HSE gives a neutral vacancy on the Mn sublattice in BaMnCO3F2 in P63/m (simulation box of 48 atoms) (remark: doubtful) a calculated widest band gap in the vicinity of the Fermi level of 1.200 eV.
DFT-LDA predicts that W4S3Se5 in Pm has a calculated widest band gap in the vicinity of the Fermi level of 0.876 eV and a calculated E_LUMO − E_HOMO of 0.876 eV.
GGA-PBEsol predicts that a neutral vacancy on the Al sublattice (site 3 of 3) in InAl5As6 in P1 (simulation box of 36 atoms) has a calculated widest band gap in the vicinity of the Fermi level of 1.147 eV and a calculated E_LUMO − E_HOMO of 0.000 eV.
HSE gives BaLaNO in Pmc21 a calculated widest band gap in the vicinity of the Fermi level of 2.034 eV and a calculated E_LUMO − E_HOMO of 2.034 eV.
HSE12s gives Y substituting for Ta in wolframite InTaO4 in P2/c (1 in 4) a calculated widest band gap in the vicinity of the Fermi level of 2.959 eV, a calculated E_LUMO − E_HOMO of 2.177 eV, a total spin moment per cell of 2 μ_B and a maximum atom-resolved spin moment of 0.807 μ_B.
DFT-LDA predicts that a neutral vacancy on the Cd sublattice (next to 4 Se) in MgCd5S2Se4 in R3 (simulation box of 24 atoms) (remark: doubtful: the moment doesn't fit the electron count, so bands are partly filled on this k-mesh) has a calculated widest band gap in the vicinity of the Fermi level of 0.676 eV and a calculated E_LUMO − E_HOMO of 0.000 eV.
AM05 predicts that Sr4PbO5 in I4 has a calculated widest band gap in the vicinity of the Fermi level of 2.711 eV and a calculated E_LUMO − E_HOMO of 2.711 eV.
HSE predicts that ordered In0.75Ga0.25Te0.25S0.75 in Pm has a calculated widest band gap in the vicinity of the Fermi level of 1.816 eV and a calculated E_LUMO − E_HOMO of 1.816 eV.
HSE06+D3(BJ) predicts that NbS2F2 in P-1 has a calculated widest band gap in the vicinity of the Fermi level of 2.648 eV and a calculated E_LUMO − E_HOMO of 2.648 eV.
DD-r2SCANH predicts that a Sb dopant on a P site in CsPO2H2 in Pnma (substituted fraction x = 1/8) has a calculated widest band gap in the vicinity of the Fermi level of 8.861 eV and a calculated E_LUMO − E_HOMO of 8.861 eV.
RS-DDH gives Cs3CdCl5 in I4/mcm a calculated widest band gap in the vicinity of the Fermi level of 6.739 eV and a calculated E_LUMO − E_HOMO of 6.739 eV.
HSE gives a Sc dopant on a Zr site in ordered Zr0.5Ti0.5NiGe in R3m (substituted fraction x = 1/4) a calculated widest band gap in the vicinity of the Fermi level of 0.692 eV and a calculated E_LUMO − E_HOMO of 0.000 eV.
DD-r2SCANH gives a neutral vacancy on the O sublattice (4-fold site) in CaPdO3 in Cmcm (simulation box of 30 atoms) a calculated widest band gap in the vicinity of the Fermi level of 0.879 eV and a calculated E_LUMO − E_HOMO of 0.879 eV.
HSEsol predicts that a Pt dopant on a Si site in chalcopyrite zinc silicon diphosphide in I-42d (substituted fraction x = 1/10) has a calculated widest band gap in the vicinity of the Fermi level of 0.763 eV and a calculated E_LUMO − E_HOMO of 0.575 eV. When ZnSiP2 (chalcopyrite, I-42d) is measured, the band gap is 2.13 eV (300 K, pseudodirect, undoped).
r2SCAN+D3(BJ) gives a Ca dopant on a Ta site in 6H-Ba4Ta2O9 in P63/m (substituted fraction x = 1/4) a calculated widest band gap in the vicinity of the Fermi level of 2.170 eV and a calculated E_LUMO − E_HOMO of 0.296 eV.
HSE predicts that a Pd dopant on a Cu site in 2H delafossite copper aluminum dioxide (substituted fraction x = 1/8) has a calculated widest band gap in the vicinity of the Fermi level of 1.103 eV, a calculated E_LUMO − E_HOMO of 0.936 eV, a total spin moment per cell of 1 μ_B and a maximum atom-resolved spin moment of 0.443 μ_B.
HSEsol predicts that Cd3AsCl2Br in Pm has a calculated widest band gap in the vicinity of the Fermi level of 1.561 eV and a calculated E_LUMO − E_HOMO of 1.561 eV.
HSE gives a neutral Ge-on-Hf antisite in Na2GeHfSe4 in P2/m (simulation box of 32 atoms) a calculated widest band gap in the vicinity of the Fermi level of 1.541 eV and a calculated E_LUMO − E_HOMO of 0.000 eV.
HSE predicts that Ta substituting for Ge in ilmenite-type ZnGeO3 in R-3 (1 in 8) has a calculated widest band gap in the vicinity of the Fermi level of 4.209 eV and a calculated E_LUMO − E_HOMO of 0.000 eV.
GGA-PBEsol gives an Ag dopant on a Cu site in alpha-copper(I) gallium oxide (x_Ag = 14.3%) a calculated widest band gap in the vicinity of the Fermi level of 0.875 eV and a calculated E_LUMO − E_HOMO of 0.875 eV. Experimentally, undoped CuGaO2 (R-3m) has a band gap of 2.55 eV (powder, optical absorption).
LAK gives NaAg3HfS4 in P-43m a calculated widest band gap in the vicinity of the Fermi level of 1.911 eV and a calculated E_LUMO − E_HOMO of 1.911 eV.
r²SCAN gives Sc substituting for Sr in perovskite SrHfS3 in Pnma (1 in 8) a calculated widest band gap in the vicinity of the Fermi level of 1.858 eV and a calculated E_LUMO − E_HOMO of 0.000 eV.
HSE predicts that a Ge dopant on a N site in La4N2Se3 in C2/c (x_Ge = 12.5%) (remark: doubtful) has a calculated widest band gap in the vicinity of the Fermi level of 0.948 eV.
GW (G0W0@r2SCAN) gives a Bi dopant on a Sb site in ullmannite-type IrSbSe in P213 (substituted fraction x = 1/8) a calculated widest band gap in the vicinity of the Fermi level of 1.550 eV and a calculated E_LUMO − E_HOMO of 1.550 eV.